We ran GGA-PBE on In4NPAs2 (Pm, No. 6) (uniaxial strain ∥ [010]: +2.4%, transverse dimensions constant) and found that its average nearest-neighbor distance is 2.432 Å, its minimum first-shell distance around In is 2.214 Å and its maximum first-shell In–neighbour separation r_max is 2.659 Å.
We ran DFT-LDA on double perovskite Sr2MgWO6 (I4/m, No. 87) (remark: without LO-TO splitting) and found that its highest optical phonon frequency at Γ is 867 cm-1. When it is measured, the highest zone-centre phonon is 857 cm⁻¹ (powder, Raman).
We ran GGA-PBEsol on AuC6 (P6/mmm, No. 191) (remark: without LO-TO splitting) and found that its highest optical phonon frequency at Γ is 1586 cm-1.
When GeSi5N8 (I-4, No. 82) (+0.75% uniaxial strain parallel to [110]) is calculated with GFN1-xTB (tight binding), the energy difference ΔE with respect to the unstrained lattice is 0.505 meV per atom and the tension-positive uniaxial stress is 2.030 GPa.
We ran GLLB-SC on InGaAl4N6 (P3m1, No. 156) (-0.75% equibiaxial strain in (0001)) and found that its calculated band gap is 2.59 eV.
We ran r2SCAN+D3(BJ) on NbBr4 (C2/m, No. 12) (+3% equibiaxial strain in (100)) and found that its volume per atom is 29.7 Å^3/atom. When unstrained NbBr4 (C2/m) is measured, the volume is 28.93 Å³/atom (298 K, diffraction).
We ran SevenNet-l3i5 (machine-learned potential) on Sr2ZrPbO6 (Pmm2, No. 25) and found that its volume per atom is 15.4 Å^3/atom.
When GaN is calculated with RPBE, the volume per atom is 12.2 Å^3/atom. When GaN (P63mc) is measured, the volume is 11.52 Å³/atom (diffraction).
When MoTiC2 (P-3m1, No. 164) is calculated with GGA-PBEsol, the electronic density of states near the Fermi level (within about 0.2 eV) is 0.508 states/eV per atom and the avg. Fermi velocity vF is 3.069 10⁵ m/s.
When lautite (CuAsS) (Pnma) is calculated with DFT-LDA, the electronic density of states near the Fermi level (within about 0.4 eV) is 0.103 states/eV per atom.
When a sheet of WZrTiS6 is calculated with r²SCAN (remark: doubtful: it includes the strain energy of another functional's geometry), the enthalpy of formation is -1.20 eV/atom.
We ran WC on Ti2Co12P7 (P-6, No. 174) (remark: doubtful: the average over energy may be far from the value at the Fermi level itself, and can even change the other way) and found that its degree of spin polarisation around EF is -8.71 %.
When FeCoPdNi (Pmmm, No. 47) is calculated with GGA-PBE, the length of lattice vector a is 3.621 Å, the cell length b is 3.635 Å, the c is 3.754 Å, the mass density is 9.403 g/cm3 and the average nearest-neighbor distance is 2.566 Å.
We ran rSCAN on In2AsSb (P3m1, No. 156) (under an applied pressure of 1.5 GPa) and found that its volume per atom is 30.7 Å^3/atom.
When Cs2PtBr6 (Fm-3m, No. 225) is calculated with GGA-PBE, the volume per atom is 37.5 Å^3/atom.
We ran GGA-PBEsol on Li2BiNbO6 (R3, No. 146) (remark: doubtful) and found that its directional harmonic mean hole mass ⟨1/mh*⟩⁻¹ is 2.174 m0.
When PbSiN2 (R3m, No. 160) is calculated with PET-MAD-S 1.6+D3(BJ) (machine-learned potential), the lowest zone-center optical phonon frequency (negative if imaginary) is 128.8 cm-1.
When Na2CoHfO4 (C2/m, No. 12) is calculated with GGA-PBE, the magnetic moment per atom is 0.38 Bohr magnetons per atom.
We ran GGA-PBEsol on In2GeS (R3m, No. 160) and found that its electronic density of states near the Fermi level (within about 0.2 eV) is 0.206 states/eV per atom and its avg. Fermi velocity vF is 3.947 10⁵ m/s.
We ran GGA-PBEsol on stannite Cu2ZnSnSe4 (-0.8% equibiaxial strain in (001)) and found that its length of lattice vector a is 5.620 Å, its c is 11.45 Å, its mass density is 5.761 g/cm3, its average nearest-neighbor distance is 2.417 Å, its minimum first-shell distance around Se is 2.383 Å and its maximum first-shell Se–neighbour separation r_max is 2.586 Å. Experimentally, unstrained Cu2ZnSnSe4 (stannite, I-42m) has a = 5.681, c = 11.34 Å (300 K) and a density of 5.67 g/cm³ (298 K).
We ran r²SCAN on B19 MoIr (Pmma) (-2% uniaxial strain along [010]) and found that its volume per atom is 14.6 Å^3/atom. In experiments on unstrained MoIr (Pmma), the volume is 14.64 Å³/atom (diffraction).
When SnSi4C3Ge2 (R3m, No. 160) is calculated with GFN1-xTB (tight binding), the incompressibility is 113 GPa.
When BaCuO2 (Cmcm, No. 63) is calculated with PET-OMAD-S (machine-learned potential), the volume per atom is 16.2 Å^3/atom.
When body-centered tetragonal ZnO is calculated with HSE06@PBE, the calculated band gap is 2.56 eV. In experiments on ZnO (phase not stated), the band gap is 3.44 eV (direct, extrapolated to 0 K).
When In6GaSb7 (R3m, No. 160) is calculated with SevenNet-0 (machine-learned potential) (remark: without LO-TO splitting), the highest optical phonon frequency at Γ is 162 cm-1.
We ran GGA-PBE on YCuAs2 (P4/nmm, No. 129) and found that its volume per atom is 19.0 Å^3/atom. Experiment gives YCuAs2 (P4/nmm) a volume of 18.67 Å³/atom (293 K, diffraction).
We ran r²SCAN on La3YO6 (P3m1, No. 156) and found that its calculated band gap is 4.35 eV.
We ran GGA-PBE on ScInAl2O6 (P-3m1) and found that its Debye temperature derived from elastic moduli is 669.3 K.
We ran GGA-PBEsol on Pt2Co2GeSi3 (Pm, No. 6) and found that its volume per atom is 13.5 Å^3/atom.
We ran GW (G0W0@PBE) on CsPbCl2Br perovskite (P4/mmm, No. 123) (+2.4% equibiaxial strain in (100)) and found that its calculated minimum direct band gap is 3.148 eV. When unstrained CsPbCl2Br (alloy, Pnma) is measured, the band gap is 2.88 eV.
When rhombohedral perovskite KNbO3 is calculated with GGA-PBEsol (remark: without LO-TO splitting), the highest optical phonon frequency at Γ is 568 cm-1. Experimentally, KNbO3 (R3m) has a highest zone-centre phonon of 600 cm⁻¹ (A1(TO) frequency).
We ran GGA-PBEsol on Na2HCl (R-3m, No. 166) (under biaxial strain of +3% in the (0001) plane, other dimensions fixed) and found that its average nearest-neighbor distance is 2.647 Å, its minimum first-shell distance around H is 2.602 Å and its maximum first-shell H–neighbour separation r_max is 2.602 Å.